Calculated properties

- B2CSe (R3m, no. 160), freestanding sheet, 1 ML: LAK harmonic mean of the directional hole effective masses 0.244 m_0
- ordered Sn0.5Ge0.5O2 (Cmmm, no. 65): PBE0 calculated largest E_g near the Fermi energy 3.531 eV, calculated highest occupied to lowest unoccupied eigenvalue gap 3.531 eV
- ScGa2AlO6 (R3, no. 146): DFT (PBEsol) mean electronic dielectric constant ε_∞ 4.272, static refractive index n(0) averaged over directions 2.067, extraordinary minus ordinary refractive index -0.039
- ordered Cd0.5Hg0.5S0.5Se0.5 (P3m1, no. 156), (11-20)-oriented surface, 6.5 Å thin film: DFT (PBE) electron affinity 4.34 eV
- hcp iron (P63/mmc, no. 194): DFT (PBE) D(E) averaged from about 0.2 eV below to about 0.2 eV above E_F 1.270 states/eV per atom, average electron speed at the Fermi level 3.493 10⁵ m/s
- CaMnSn (P4/nmm, no. 129): DFT (PBEsol) (remark: not the ground state) lattice parameter a 4.444 Å, cell parameter along the c axis 7.215 Å, D_calc 4.982 g/cm^3, mean nearest-neighbour distance 2.883 Å, shortest interatomic distance 2.712 Å [observed: a = 4.484, c = 7.499 Å (diffraction)]
- scandium(III) oxide (Sc2O3) (R-3c, no. 167): MACE-MPA-0 (machine-learned potential) atomic volume 12.0 Å³/atom [observed: Sc2O3 (Ia-3): volume 11.92 Å³/atom (diffraction)]
- FePtSi4 (R-3m, no. 166), (11-20)-oriented surface, 7.6 Å thin film: DFT (PBEsol) (remark: doubtful) surface energy σ 1.66 J m-2
- Ga2Al3As3Sb2 (P1): r2SCAN0 calculated largest E_g near the Fermi energy 2.037 eV, calculated highest occupied to lowest unoccupied eigenvalue gap 2.037 eV
- tetragonal germanium(IV) sulfide (I-42d, no. 122), (110)-oriented surface, 13.8 Å thin film: DFT (PBEsol) mean nearest-neighbour distance 2.195 Å, slab thickness d between the centres of the outermost atoms 13.64 Å, shortest interatomic distance 2.036 Å
- alpha-tin(II) selenide (Pnma, no. 62), freestanding sheet, 2 layers thick: DFT (LDA) electron affinity 3.88 eV [observed: SnSe (orthorhombic (GeS-type, Pnma)): electron affinity 4.03 eV ((100) face, photoemission plus optical absorption)]
- SrGeMoO6 (P312, no. 149), (11-20)-oriented surface, 7.7 Å thin film: DFT (PBE) calculated E_g (direct) 1.442 eV
- WSSe (R3m, no. 160), freestanding sheet, 2 layers thick: HSE06@PBE (remark: doubtful) ionization potential 5.81 eV
- Sn2TiSiO8 (Immm): RPBE (remark: doubtful: it includes the strain energy of another functional's geometry) enthalpy of formation -1.92 eV atom⁻¹
- PbAl2SnO6 (R3, no. 146), neutral tin vacancy, 40-atom simulation cell: DFT (r2SCAN) average outward breathing displacement of the defect's nearest neighbours 0.218 Å, max. displacement of host atoms 0.387 Å
- GaAl5PSb2As3 (Pm, no. 6): PET-OMat-S (machine-learned potential) VRH shear modulus G 34.98 GPa, polycrystalline Young's modulus (Hill) 87.94 GPa, ω_max(Γ) of the simulation cell 386.0 cm-1, alloy formation enthalpy from the Pm parent compounds GaAl5PAs5 and GaAl5PSb5 24.14 meV atom⁻¹
- α-cristobalite silicon dioxide (P41212, no. 92), (001)-oriented surface, 7.0 Å thin film: PBE+D3(BJ) (remark: doubtful: it includes the strain energy of another functional's geometry) surface energy σ 1.98 J m-2 [observed: SiO2 (amorphous): mean surface energy 0.27 J/m² (surface enthalpy)]
- titanium orthosilicate (TiSiO4) (Cmmm, no. 65), (010)-oriented surface, 15.7 Å thin film: vdW-DF-cx calculated band gap 0.86 eV
- SnBiSbTe4 (R3m, no. 160): rev-vdW-DF2 calculated E_g (direct) 0.230 eV
- Fe6Co2PtNi3 (Amm2, no. 38), ruthenium dopant on an iron site (site 2 of 3), doped with 8.33% ruthenium: DFT (PBEsol) lattice parameter a 3.546 Å, lattice parameter b 5.046 Å, cell parameter along the c axis 15.13 Å, mean dopant-site bond length (CN = 12) 2.540 Å, relative change in volume per atom 0.490 %
- Ca3GeO (Imma): PBEsol+D3(BJ) (remark: doubtful: it includes the strain energy of another functional's geometry) enthalpy of formation -1.76 eV atom⁻¹
- ordered Hf0.25Zr0.25Ti0.5O2 (Pm, no. 6): LDA+U atomic volume 18.4 Å³/atom
- Si2GeSn (P-4m2), neutral Sn vacancy, 32-atom cell: r2SCAN+rVV10 calculated highest occupied to lowest unoccupied eigenvalue gap 0.000 eV
- perovskite BaZrS3 (Pnma): DFT (PBEsol) lattice parameter a 7.082 Å, lattice parameter b 9.934 Å, cell parameter along the c axis 6.949 Å, D_calc 4.412 g/cm^3, mean nearest-neighbour distance 2.648 Å, shortest interatomic distance 2.523 Å [observed: a = 7.061, b = 9.977, c = 7.014 Å (powder XRD, on the paper's own axes)]
- A15 Ta3Ge (Pm-3n, no. 223), neutral germanium vacancy, 32-atom simulation cell: DFT (r2SCAN) average outward breathing displacement of the defect's nearest neighbours 0.027 Å, max. displacement of host atoms 0.030 Å
- ordered CoNiSi0.5Ge0.5 (Pm, no. 6): MACE-MPA-0 (machine-learned potential) VRH shear modulus G 75.20 GPa, polycrystalline Young's modulus (Hill) 199.6 GPa, VRH Poisson's ratio 0.327
- YScInN3 (Amm2, no. 38): DFT (PBE) average distance d_avg from In to the 5 nearest atoms 2.281 Å
- HfTiO4 (P21), neutral O vacancy (site 4 of 4), 24-atom cell, from the pure elements: MACE-MPA-0 (machine-learned potential) formation energy E_f 4.47 eV
- ordered AlSb0.25As0.75 (P-42m, no. 111), neutral arsenic vacancy (site 1 of 2), referenced to the elemental phases, 64 atoms per supercell, biaxial ε_∥ = +1.5% in (001): DFT (PBEsol) formation energy E_f 3.74 eV
- TaNbN (P4/nmm), (100) surface, 6.3 Å film: DFT (r2SCAN) (remark: doubtful: it includes the strain energy of another functional's geometry) surface energy σ 2.55 J m-2
- TiNbRu2 (P4/mmm), (110) surface, 8.6 Å film: DFT (PBEsol) D(E) averaged from about 0.2 eV below to about 0.2 eV above E_F 0.719 states/eV per atom
- ordered W0.5Mo0.5Si2 (C2/m, no. 12), (100)-oriented surface, 4.1 Å thin film: DFT (PBEsol) D(E) averaged from about 0.2 eV below to about 0.2 eV above E_F 0.771 states/eV per atom